First-principles data

Q: What does PBEsol give for ordered CaTe0.75S0.25 (space group Pm-3m)?
A: The reciprocal of the direction-averaged inverse hole effective mass is 0.320 m₀, the shear modulus (VRH average) is 27.78 GPa, the Hill-averaged Young's modulus is 68.77 GPa, the maximum phonon frequency at Γ (simulation cell) is 203.9 1/cm, the mixing enthalpy with respect to Fm-3m CaS and Fm-3m CaTe is 78.59 meV atom⁻¹ and the Poisson's ratio from the Hill-averaged bulk and shear moduli is 0.238.

Q: What does PW91 give for Y2C electride (space group R-3m)?
A: The density of states N(E) averaged over approximately E_F ± 0.2 eV is 0.929 states/eV per atom and the mean magnitude of the group velocity on the Fermi surface is 2.160 10⁵ m/s.

Task: estimate the GFN1-xTB (tight binding) result for rock-salt TiC (space group Fm-3m) (+1.6% isotropic strain within the (110) plane).
Answer: lowest zone-center optical phonon frequency (negative if imaginary) 333.0 1/cm

Q: What does PBEsol give for α-WC?
A: The 300 K lattice-scattering resistivity in the basal plane is 11.11 μΩ-cm, the c-axis resistivity due to electron-phonon scattering at room temperature is 11.21 μΩ-cm, the λ_e-ph is 0.155 and the electronic mean free path at room temperature is 25.12 nm.
Experimentally, WC (P-6m2) has a resistivity of 19.2 μΩ cm (printed as conductivity).

Task: estimate the HSE06+D3(BJ) result for antifluorite Mg2Ge (space group Fm-3m).
Answer: calculated direct gap E_g,dir 1.769 eV
Experiment gives it a smallest direct gap of 1.64 eV (antifluorite, E0 transition at k = 0, tentative assignment, electroreflectance).

Q: What does PBEsol give for breithauptite (NiSb)?
A: The room-temperature resistivity is 8.9 μΩ-cm.

Q: What does PBE give for In2PN (space group R3m)?
A: The calculated energy band gap is 0.00 eV.

Task: estimate the PBEsol result for GaCaGeH (space group P3m1).
Answer: bulk modulus B_0 56 GPa

Q: What does PBEsol give for O3-NaCoO2 (space group R-3m)?
A: The calculated energy band gap is 0.83 eV.

Task: estimate the PBEsol result for GaAl3Sb2As2 (space group P-4m2).
Answer: elastic constant C13 46.17 GPa, elastic constant C33 89.29 GPa, elastic constant C44 42.90 GPa, Poisson's ratio from the Hill-averaged bulk and shear moduli 0.268, Vickers hardness H_V from an empirical formula 5.117 GPa and longitudinal sound speed in the polycrystalline material 4.942 km s⁻¹

Q: What does PBE give for HfZrCN (space group P4/mmm)?
A: The enthalpy of formation is -1.41 eV per atom.

Q: What does PET-OMAD-S (machine-learned potential) give for Cu3Au-type Ir3Ti?
A: The shear modulus (VRH average) is 182.4 GPa, the Hill-averaged Young's modulus is 453.9 GPa, the elastic constant C11 is 467.8 GPa, the elastic constant C12 is 209.2 GPa, the elastic constant C44 is 229.8 GPa and the Poisson's ratio from the Hill-averaged bulk and shear moduli is 0.244.

Q: What does r²SCAN give for Cu2CoMo (space group P4mm)?
A: The density of states N(E) averaged over approximately E_F ± 0.2 eV is 0.686 states/eV per atom, the mean magnitude of the group velocity on the Fermi surface is 3.363 10⁵ m/s, the Drude plasma energy ħω_p averaged over directions is 5.074 eV, the basal-plane Drude plasma energy ħω_p is 5.679 eV, the intraband plasma energy for polarisation parallel to the c axis is 3.568 eV and the ρ_0λ averaged over transport directions is 10.05 10⁻¹⁶ Ω m².

Task: estimate the r²SCAN result for Ba2AsCl (space group R-3m).
Answer: calculated energy band gap 1.39 eV

Q: What does LDA give for half-Heusler AlLiSi?
A: The mean atomic volume is 16.6 A^3/atom.
As measured, AlLiSi (F-43m) has a volume of 17.38 Å³/atom (diffraction).

Q: What does PBEsol give for cuprostibite (Cu2Sb)?
A: The density of states N(E) averaged over approximately E_F ± 0.2 eV is 0.292 states/eV per atom, the shear modulus (VRH average) is 43.10 GPa, the Hill-averaged Young's modulus is 114.3 GPa, the elastic constant C11 is 162.6 GPa, the elastic constant C12 is 67.11 GPa and the elastic constant C13 is 86.52 GPa.
As measured, it has a Young's modulus of 101 GPa (intermetallic grain in 70Bi-20Sb-10Cu solder, nanoindentation).

Task: estimate the rSCAN result for Al2AsSb (space group P-4m2) (+2% biaxial strain in the (001) plane, other dimensions held).
Answer: lowest zone-center optical phonon frequency (negative if imaginary) 91.10 1/cm

Task: estimate the PBE0@PBE result for CSi7 (space group I-42m).
Answer: calculated direct gap E_g,dir 1.569 eV

Task: estimate the HSE06@PBE result for zinc-blende InP (space group F-43m) (2 GPa).
Answer: calculated energy band gap 1.52 eV
Experiment gives InP (F-43m) at ambient pressure a band gap of 1.35 eV (300 K).

Q: What does RPBE give for 2H-Si?
A: The calculated direct gap E_g,dir is 1.016 eV.
In experiments on Si (phase not stated), the smallest direct gap is 3.4 eV (4 K).

Q: What does PET-OMat-S (machine-learned potential) give for rock-salt LaSe (space group Fm-3m) (+1.5% isotropic strain within the (001) plane) (remark: without LO-TO splitting)?
A: The top zone-centre optical mode is 179 1/cm.

Task: estimate the revTPSS result for SnCs2I6 (space group Fm-3m).
Answer: mean atomic volume 46.4 A^3/atom
As measured, it has a volume of 43.67 Å³/atom (293 K, diffraction).

Task: estimate the HSE06 result for rock-salt BaS (-2.4% isotropic strain within the (110) plane).
Answer: calculated energy band gap 2.97 eV
Experimentally, unstrained BaS (rock salt, Fm-3m) has a band gap of 3.78 eV (indirect).

Q: What does PBE give for Al (space group Fm-3m) (+1.6% biaxial strain in the (111) plane)?
A: The calculated energy band gap is 0.00 eV.
In the lab, unstrained Al (Fm-3m) shows a band gap of 0 eV (a metal, no gap).

Q: What does PBEsol give for rock-salt ZrC (8 GPa)?
A: The density of states N(E) averaged over approximately E_F ± 0.2 eV is 0.150 states/eV per atom, the mean magnitude of the group velocity on the Fermi surface is 5.617 10⁵ m/s, the shear modulus (VRH average) is 183.1 GPa, the Hill-averaged Young's modulus is 447.5 GPa, the elastic constant C11 is 567.9 GPa and the elastic constant C12 is 118.1 GPa.
When ZrC (Fm-3m) at ambient pressure is measured, the C11 is 472 GPa (single crystal, 298 K, carbon-deficient, ZrC0.89 to ZrC0.94). When ZrC (cubic, Fm-3m) at ambient pressure is measured, the Young's modulus is 407 GPa (293 K, polycrystal average from single-crystal data) and the C12 is 98.7 GPa (single crystal, 298 K). When ZrC (face-centred cubic, Fm-3m) at ambient pressure is measured, the shear modulus is 173 GPa.

Task: estimate the PBEsol result for beta-cristobalite SiO2 (space group I-42d) (2 GPa).
Answer: elastic constant C33 89.46 GPa, elastic constant C44 22.98 GPa, Poisson's ratio from the Hill-averaged bulk and shear moduli 0.131, longitudinal sound speed in the polycrystalline material 5.284 km s⁻¹, transverse elastic wave velocity in the polycrystal 3.443 km s⁻¹ and Debye temperature from elastic constants 467.1 K
In the lab, SiO2 (amorphous) at ambient pressure shows a Poisson's ratio of 0.167 (298 K). In the lab, SiO2 (amorphous, fused quartz) at ambient pressure shows a longitudinal speed of sound of 5.96 km/s (isotropic glass). In the lab, SiO2 (amorphous, vitreous silica) at ambient pressure shows a transverse speed of sound of 3750 m/s, or 3.75 km/s (ultrasonics). In the lab, SiO2 (α-quartz, P3121) at ambient pressure shows a Debye temperature of 558 K (low-temperature limit).

Task: estimate the r²SCAN result for B1 CdO (+1.6% axial strain in the [111] direction).
Answer: lattice parameter a 4.714 angstrom, theoretical density 8.142 g/cc, mean nearest-neighbor separation 2.357 angstrom, minimum distance from Cd to its nearest neighbors 2.357 angstrom, d_max from Cd to its first coordination shell 2.357 angstrom and average transverse strain -0.536 %
Experiment gives unstrained CdO (Fm-3m) a density of 8.15 g/cm³ (293 K, crystalline). Experiment gives unstrained CdO (cubic, Fm-3m) a = 4.689 Å (300 K).

Q: What does PBEsol give for cubic Li2S (+1.5% isotropic strain within the (110) plane)?
A: The bulk modulus B_0 is 39 GPa.
In experiments on unstrained Li2S (Fm-3m), the bulk modulus is 41 GPa.

Q: What does HSE06 give for B3N2As (space group I-4m2) (+0.8% biaxial strain in the (001) plane)?
A: The calculated energy band gap is 1.72 eV.

Q: What does MACE-MPA-0 (machine-learned potential) give for In2ScYN4 (space group I-4m2)?
A: The enthalpy of formation is -0.75 eV per atom.

Q: What does SevenNet-l3i5 (machine-learned potential) give for PtRhCu2 (space group I4/mmm) (remark: doubtful: it relaxed to a cell whose proportions differ from the given one's by over 8%)?
A: The enthalpy of formation is -0.05 eV per atom.

Q: What does LAK give for β-PbO2 (space group P42/mnm)?
A: The mean atomic volume is 14.6 A^3/atom.
As measured, PbO2 (P42/mnm) has a volume of 13.87 Å³/atom (diffraction).